Calculated properties

Formula; Symmetry; System; Functional; Remark; Result; measured
NiYAs; #194; -; r2SCAN meta-GGA; -; density of states N(E) averaged over approximately E_F ± 0.2 eV 0.426 states/eV per atom; -
Zn₃Cd₃S₂Te₄; #156; -; GGA-PBEsol; without LO-TO splitting; highest phonon wavenumber at q = 0 (without LO–TO splitting) 307 cm⁻¹; -
Pt₂MoZr₃Si₃; #38; -; GGA-PBEsol; without LO-TO splitting; highest phonon wavenumber at q = 0 (without LO–TO splitting) 372 cm⁻¹; -
AlNiMoTi; #216; -; HSE06 hybrid DFT; -; wavenumber of the lowest-lying optical phonon at the Brillouin zone centre (negative if imaginary) 190.9 cm⁻¹; -
tetragonal silicon(IV) sulfide; #122; -; DFT-LDA; -; "G_VRH 20.06 GPa; E_Hill 49.46 GPa; elastic constant C11 60.11 GPa; elastic constant C12 -2.18 GPa; elastic constant C13 32.72 GPa"; -
AgCuSr; #187; -; r2SCAN meta-GGA; -; formation energy -0.14 eV/atom; -
rutile germanium oxide; -; +2.25% shear strain between [001] and [110]; r2SCAN meta-GGA; -; "strain energy 2.324 meV/atom; τ 3.564 GPa"; -
rhombohedral graphite (carbon); -; -; r2SCAN+rVV10; -; average volume per atom 8.7 A^3/atom; volume = 8.74 Å³/atom (diffraction)
Zr₄Ti₂B₃C; #5; -; GGA-PBEsol; -; formation energy -0.45 eV/atom; -
MoMg₃P₄; #31; -; HSE06 hybrid DFT; -; wavenumber of the lowest-lying optical phonon at the Brillouin zone centre (negative if imaginary) 58.91 cm⁻¹; -
Na2RhO2F; P-3m1; -; SOGGA11; -; "elastic constant C33 138.3 GPa; elastic constant C44 42.02 GPa; Poisson's ratio from the Hill-averaged bulk and shear moduli 0.244; longitudinal wave velocity of the polycrystalline aggregate 5.880 km s⁻¹; S-wave velocity of the polycrystalline material 3.423 km s⁻¹; Debye temperature from elastic wave velocities 491.9 K"; -
LaCu2Zn2; I4/mmm; -; GGA-PBEsol; -; bulk modulus K 87 GPa; -